zinc-blende boron antimonide, at the r²SCAN equilibrium geometry / r2SCAN0 / calculated smallest valence-to-conduction band separation at the same k-point: 4.25 eV
orthorhombic palladium diselenide / PBE0 / calculated smallest valence-to-conduction band separation at the same k-point: 2.66 eV
half-Heusler CoHfSb (space group F-43m, #216) / r2SCAN, corrected for spin-orbit coupling / calculated smallest valence-to-conduction band separation at the same k-point: 2.01 eV
monoclinic B₃Ca₅FO₉ (space group Cm, #8), at the r²SCAN equilibrium geometry / r2SCAN with spin-orbit coupling / calculated smallest valence-to-conduction band separation at the same k-point: 4.91 eV
orthorhombic I (space group Cmce) / HSEsol / calculated smallest valence-to-conduction band separation at the same k-point: 1.99 eV [lab value: band gap = 1.3 eV]
calcite-type manganese carbonate / PBE+D3 (remark: D3 may have made this false) / calculated smallest valence-to-conduction band separation at the same k-point: 2.33 eV
trigonal cesium antimony bromide (space group P-3m1, #164), structure from r2SCAN with the rVV10 vdW correction / B3LYP / calculated smallest valence-to-conduction band separation at the same k-point: 2.85 eV [lab value: optical gap = 2.3 eV (powder)]
hexagonal zinc molybdenum oxide (Zn₂Mo₃O₈) (space group P6₃mc, #186) / revPBE / calculated smallest valence-to-conduction band separation at the same k-point: 1.71 eV [lab value: smallest direct gap = 1.9 eV (single crystal, photoelectrochemical photocurrent spectrum)]
zircon-type neodymium vanadate / rev-vdW-DF2 (remark: 4f levels left out) / calculated smallest valence-to-conduction band separation at the same k-point: 2.92 eV [lab value: optical gap = 3.72 eV (at room temperature, by reflectance and optical absorption, on a single crystal)]
monoclinic lithium trivanadate (space group P2₁/m, #11) / revPBE+D3 / calculated smallest valence-to-conduction band separation at the same k-point: 1.92 eV
CoNb2O6 (space group Pbcn) / r2SCAN0 / calculated smallest valence-to-conduction band separation at the same k-point: 4.97 eV
NaH3Se2O6 (space group P21/c) / DFT (PBE) / calculated smallest valence-to-conduction band separation at the same k-point: 4.41 eV [lab value: optical gap = 4.95 eV (α, single crystal, 293 K, optical absorption edge)]
tetragonal rubidium tin bromide (RbSn₂Br₅) (space group I4/mcm, #140), structure from r2SCAN with the rVV10 vdW correction / G0W0 from r2SCAN / calculated smallest valence-to-conduction band separation at the same k-point: 4.17 eV [lab value: optical gap = 3.08 eV (powder, 295 K, diffuse reflectance)]
rock-salt LiBr (space group Fm-3m), on the r2SCAN structure / B3LYP / calculated smallest valence-to-conduction band separation at the same k-point: 6.66 eV [lab value: band gap = 7.6 eV (NaCl structure)]
monoclinic molybdenum pentafluoride (space group C2/m, #12) / DFT (PBE) (remark: it relaxed far from the starting structure) / calculated smallest valence-to-conduction band separation at the same k-point: 0.39 eV
defect chalcopyrite ZnGa2Se4 (space group I-4), on the r2SCAN structure / G0W0 from r2SCAN / calculated smallest valence-to-conduction band separation at the same k-point: 2.90 eV [lab value: band gap = 2.2 eV (defect chalcopyrite, 298 K, approximate)]
perovskite rubidium cobalt fluoride / r2SCAN0 / calculated smallest valence-to-conduction band separation at the same k-point: 6.75 eV
2-manganese tetraphosphide, at the r²SCAN equilibrium geometry / LC-ωPBE / calculated smallest valence-to-conduction band separation at the same k-point: 6.30 eV [lab value: MnP4 (monoclinic 8-layer (8L), C2/c): band gap = 0.28 eV (single crystal, thermal gap, twice the resistivity activation energy, resistivity vs temperature)]
monoclinic AsCu₄KS₄ (space group P2₁, #4) / BEEF-vdW / calculated smallest valence-to-conduction band separation at the same k-point: 1.44 eV
rock-salt manganese(II) oxide / DFT (PBE) / calculated smallest valence-to-conduction band separation at the same k-point: 1.42 eV
monazite lanthanum phosphate / PBE0 / calculated smallest valence-to-conduction band separation at the same k-point: 8.38 eV [lab value: band gap = 8.7 eV]
hexagonal BIn₂O₁₂P₃ (space group P6₃/m, #176), at the r²SCAN equilibrium geometry / B3LYP / calculated smallest valence-to-conduction band separation at the same k-point: 6.29 eV
marcasite-type osmium diphosphide, at the r²SCAN equilibrium geometry / an optimally tuned hybrid with spin-orbit coupling / calculated smallest valence-to-conduction band separation at the same k-point: 1.27 eV
scheelite-type calcium tungstate, at the r²SCAN equilibrium geometry / G0W0 from r2SCAN, plus r2SCAN's shift by spin-orbit coupling / calculated smallest valence-to-conduction band separation at the same k-point: 6.52 eV
monoclinic lithium metaborate (space group P2₁/c, #14) / DFT (r2SCAN) / calculated smallest valence-to-conduction band separation at the same k-point: 6.25 eV [lab value: optical gap = 7.56 eV (vacuum-UV transmission cutoff)]
2H-MoSe2 (space group P63/mmc) / hybrid DFT (HSE06) / calculated smallest valence-to-conduction band separation at the same k-point: 1.94 eV [lab value: smallest direct gap = 1.47 eV (single crystal, optical absorption)]
high-temperature Ge₃Ru₂, at the r²SCAN equilibrium geometry / r2SCANh / calculated smallest valence-to-conduction band separation at the same k-point: 0.86 eV [lab value: band gap = 0.34 eV (tetragonal (high-temperature), high-temperature phase, from resistivity, resistivity vs temperature)]
tetragonal Ca₂O₇Si₂Zn (space group P-42₁m, #113) / PBE0 / calculated smallest valence-to-conduction band separation at the same k-point: 7.00 eV
magnesium aluminate spinel, at the r²SCAN equilibrium geometry / HISS / calculated smallest valence-to-conduction band separation at the same k-point: 8.38 eV
CuNb3O8 (space group P21/c) / SCAN / calculated smallest valence-to-conduction band separation at the same k-point: 0.95 eV [lab value: smallest direct gap = 1.45 eV (powder, optical absorption edge)]
Cs2AgBiBr6 (space group Fm-3m), on the r2SCAN+rVV10 structure / an optimally tuned hybrid with spin-orbit coupling / calculated smallest valence-to-conduction band separation at the same k-point: 3.22 eV [lab value: Cs2AgBiBr6 (Fm-3m): smallest direct gap = 2.5 eV (film, optical absorption)]
hexagonal lithium nitride (space group P6/mmm, #191) / DFT (PBEsol) / calculated smallest valence-to-conduction band separation at the same k-point: 1.28 eV